Calculated properties

## MgHfZrN3 (space group C2/m), (131) surface
DFT-r2SCAN results
surface energy: 1.40 J/m2

## Mn2GaCr3Se8 (space group R-3m)
DFT-HSE06 results
calculated band gap: 1.06 eV

## vanadium gallium carbide (V₂GaC) (space group P6₃/mmc), spin-orbit: if heavy
DFT-r2SCAN results
resistivity at 300 K of a square wire 8 nm wide in r2SCAN, with any correction for spin-orbit coupling: 26.8 μΩ cm

## ScV4C4H (space group I4/m)
DFT-r2SCAN results
bulk modulus: 226 GPa

## (100) intermetallic Pb₄Bi₃ surface (space group I4̄3d)
r²SCAN+rVV10 results
surface energy: 0.50 J/m2

## magnesium nickel manganese oxide (Mg₃Ni₂Mn₃O₈) (space group R3̄m), temperature: 300
Boltzmann equation in PET-OMat, on a structure that the potential relaxed and DFT didn't results
mean width of the phonons, as a share of their frequency, at 300 K by the Boltzmann equation in a learned potential: 2.28 %
share of the lattice thermal conductivity that is tunnelling between modes at 300 K by the Boltzmann equation in a learned potential: 8.15 %
share of the heat-carrying phonons' scattering that is by four-phonon collisions at 300 K by the Boltzmann equation in a learned potential: 8.0 %
free path beyond which half of the heat is carried at 300 K by the Boltzmann equation in a learned potential: 35.6 nm

## yttrium tantalate (YTaO₄) (space group I4₁/amd)
DFT-r2SCAN results
net magnetic moment: 0.00 μB/atom

## cesium lead silicide (Cs₂PbSi) (space group I4₁/a)
DFT-r2SCAN results
density: 4.83 g/cm³
energy above competing phases: 10 meV/atom
cohesive energy: 2.49 eV/atom

## tetragonal Mo2B (space group I4/mcm)
DFT-r2SCAN results
formation energy: -0.33 eV/atom
experiment: formation enthalpy -25.5 kcal/mol (298 K)

## intermetallic Fe₃Pt (space group P4/mmm)
DFT-r2SCAN results
density: 11.52 g/cm³
energy above competing phases: 33 meV/atom
cohesive energy: 5.09 eV/atom
states at Fermi level: 0.55 per eV per atom

## intermetallic YFe₃ (space group R3̄m)
DFT-r2SCAN results
net magnetic moment: 1.62 μB/atom
experiment: saturation moment per atom 1.31 μB

## NiGe₅As₄ (space group I4̄)
DFT-HSE06 results
volume: 21.9 Å³/atom

## iridium platinum antimonide (IrPtSb₃) (space group R3̄), (011̄5) surface
DFT-r2SCAN results
surface energy: 0.90 J/m2

## Ga11Ti2V11O48 (space group P1)
DFT-HSE06 results
calculated band gap: 3.29 eV

## Na2MgSnS4 (space group P2/m)
r²SCAN+rVV10 results
density: 3.30 g/cm³
energy above competing phases: 3 meV/atom
cohesive energy: 3.69 eV/atom

## cadmium titanium oxide (CdTi₂O₅) (space group Cmcm)
DFT-r2SCAN results
formation energy: -2.83 eV/atom

## mercury tungsten molybdenum selenide (HgWMoSe₄) (space group P2₁/m)
r²SCAN+rVV10 results
density: 8.68 g/cm³
energy above competing phases: 11 meV/atom
cohesive energy: 4.26 eV/atom

## barium nickel phosphide (BaNiP₂) (space group Pmma)
DFT-r2SCAN results
shear modulus: 21 GPa
Young's modulus: 55 GPa

## gadolinium magnesium ruthenium boride (GdMgRuB₆) (space group Pbam), temperature: 300
DFT-r2SCAN results
share of the heat-carrying phonons' scattering that is by four-phonon collisions at 300 K by the Boltzmann equation in r2SCAN: 1.5 %
free path beyond which half of the heat is carried at 300 K by the Boltzmann equation in r2SCAN: 222.8 nm
rise in the lattice thermal conductivity in r2SCAN at 300 K with one isotope of each element: 13.3 %

## baddeleyite-type NbON (space group P21/c)
MPB, on r²SCAN+rVV10 with the gap of HSE06 results
least pitch of two waveguides at 633 nm: 507 nm

## cesium bismuth antimonide (Cs₄BiSb₃) (space group P2₁)
DFT-r2SCAN results
volume: 49.2 Å³/atom

## Ag2SnTe3 (space group Cmc21)
r²SCAN+rVV10 results
volume: 33.0 Å³/atom

## Be₉Sb₂SiTe₈ (space group Pmm2)
r²SCAN+rVV10 results
bulk modulus: 61 GPa

## CsTiWAsO₈ (space group P3), temperature: 300
Boltzmann equation in PET-MAD, on a structure that the potential relaxed and DFT didn't results
mean lattice thermal conductivity at 300 K by the Boltzmann equation in a learned potential: 0.93 W/(m K)
lattice thermal conductivity in its best direction at 300 K by the Boltzmann equation in a learned potential: 1.15 W/(m K)
lattice thermal conductivity in its worst direction at 300 K by the Boltzmann equation in a learned potential: 0.49 W/(m K)
ratio of the best direction's lattice thermal conductivity to the worst's at 300 K by the Boltzmann equation in a learned potential: 2.34
mean lattice thermal conductivity with one isotope of each element at 300 K by the Boltzmann equation in a learned potential: 0.93 W/(m K)
mean width of the phonons, as a share of their frequency, at 300 K by the Boltzmann equation in a learned potential: 5.73 %

## magnesium titanium nitride (MgTi₃N) (space group Pm3̄m)
DFT-r2SCAN results
density: 4.14 g/cm³
energy above competing phases: 97 meV/atom
cohesive energy: 4.89 eV/atom
states at Fermi level: 0.59 per eV per atom

## orthorhombic lithium titanyl phosphate
G0W0 with the Bethe-Salpeter equation (from r²SCAN) results
calculated optical gap by G0W0 and the Bethe-Salpeter equation: 4.50 eV
energy of the lowest direct exciton by G0W0 and the Bethe-Salpeter equation: 4.54 eV
calculated binding energy of the exciton that the optical gap counts: 1.60 eV

## chromium molybdenum oxide (CrMoO₃) (space group R3c), double counting: following, bands: r2scan, kelvin: 600, wavelength: 633
r²SCAN+DMFT at 600 K with no U on the anions results
reflectance at 633 nm by DMFT: 25 %
absorption coefficient at 633 nm by DMFT: 16.6 per μm
photon energy at which an insulator's absorption reaches 5 per μm by DMFT: 1.2 eV
solar absorptance of a 200 nm film by DMFT: 79 %

## (101) Sn₃Te₂Se surface (space group Cm)
r²SCAN+rVV10 results
surface energy: 0.34 J/m2

## (110) Cs₄Hg₃ZnIn₂Al₂Te₁₂ surface (space group C2/c)
DFT-r2SCAN results
surface energy: 0.21 J/m2

## Na4B5C5 (space group Cm)
DFT-r2SCAN results
formation energy: -0.10 eV/atom

## potassium magnesium phosphide (K₄MgP₁₄) (space group P1), temperature: 300
DFT-r2SCAN results
lattice thermal conductivity in its best direction at 300 K by the Boltzmann equation in r2SCAN: 0.38 W/(m K)
mean lattice thermal conductivity with one isotope of each element at 300 K by the Boltzmann equation in r2SCAN: 0.31 W/(m K)
share of the heat-carrying phonons' scattering that is by four-phonon collisions at 300 K by the Boltzmann equation in r2SCAN: 18.4 %
free path beyond which half of the heat is carried at 300 K by the Boltzmann equation in r2SCAN: 8.0 nm
lattice thermal conductivity along a at 300 K by the Boltzmann equation in r2SCAN: 0.34 W/(m K)
lattice thermal conductivity along b at 300 K by the Boltzmann equation in r2SCAN: 0.32 W/(m K)

## hafnium titanium oxide (Hf₂TiO₆) (space group Pca2₁)
r²SCANh results
calculated band gap: 4.48 eV